Simulation summary

In experiments on unstrained USi3 (Pm-3m), the volume is 16.36 Å³/atom (diffraction). With r2SCAN+rVV10, we obtain for USi3 (Pm-3m) (+1.5% biaxial strain in the (001) plane) a cell volume per atom of 16.3 Å^3/atom.
Calculations on tetragonal NaBaCdBi (P4/nmm, #129) with DFT-PBEsol yield a ΔHf of -0.40 eV/atom.
With MACE-MPA-0 (machine-learned potential), we obtain for rhombohedral Cd7S5SeTe (R3m, #160) a cell volume per atom of 22.3 Å^3/atom.
Calculations on YInPb2O7 (Imma) with r2SCAN+rVV10 yield a hole eff. mass (directional harmonic avg.) of 0.967 m_e.
Calculations on tetragonal WCo2Zn (P4/mmm, #123) (ε_biax = -2.4% in the (001) plane) with rMS-RPBEl yield a cell volume per atom of 12.0 Å^3/atom.
With DFT-HSE06, we obtain for orthorhombic GaIn3AlN5 (Imm2, #44) a calculated Eg (direct) of 1.357 eV, a hole eff. mass (directional harmonic avg.) of 0.362 m_e, a G_VRH of 76.81 GPa, a Young's modulus (Voigt–Reuss–Hill average) of 199.5 GPa, a Poisson's ratio (Hill) of 0.299 and a hardness (Vickers, empirical estimate) of 11.60 GPa.
Calculations on trigonal MoCl6 (P-31m, #162) (external pressure of 2 GPa) with rev-vdW-DF2 (remark: doubtful) yield a hole eff. mass (directional harmonic avg.) of 0.581 m_e.
With DFT-PBEsol, we obtain for hexagonal YPd2Zn3 (P6/mmm, #191) a lowest optical-branch frequency at the BZ center (negative for an imaginary mode) of 72.09 1/cm.
With DFT-PBEsol, we obtain for tetragonal Fe5PbAl4 (P4/mmm, #123) a cell volume per atom of 13.0 Å^3/atom.
With r2SCAN+D3(BJ), we obtain for orthorhombic C2Cl4N3P (Cmcm, #63) (external pressure of 4 GPa) a calculated energy band gap of 3.67 eV.
With DFT (LDA), we obtain for monoclinic C10O10Tc2 (C2/c, #15) a calculated energy band gap of 2.82 eV.
Calculations on chalcopyrite silver aluminum selenide (-1.6% uniaxial strain parallel to [110]) with PET-OMat-S (machine-learned potential) yield a strain energy Es of 1.026 meV atom⁻¹ and an axial stress under uniaxial loading (tensile positive) of -0.851 GPa.
Calculations on rhombohedral Rb3SbF6 (R3, #146) (ε_biax = -2% in the (0001) plane) with DFT-PBEsol yield a CBM effective mass of 1.76 m_e.
With DFT-PBEsol, we obtain for CsGeO6Cl (P312) (+1.6% uniaxial strain along [11-20], other dimensions held) (remark: doubtful) a hole eff. mass (directional harmonic avg.) of 5.830 m_e.
Calculations on tetragonal Fe6InSb (P4/mmm, #123) with PET-OMat-S (machine-learned potential) yield a cell volume per atom of 13.7 Å^3/atom.
Calculations on tetragonal NaNi2AlSe4 (I-42m, #121) with PET-OMat-S (machine-learned potential) yield a ΔHf of -0.50 eV/atom.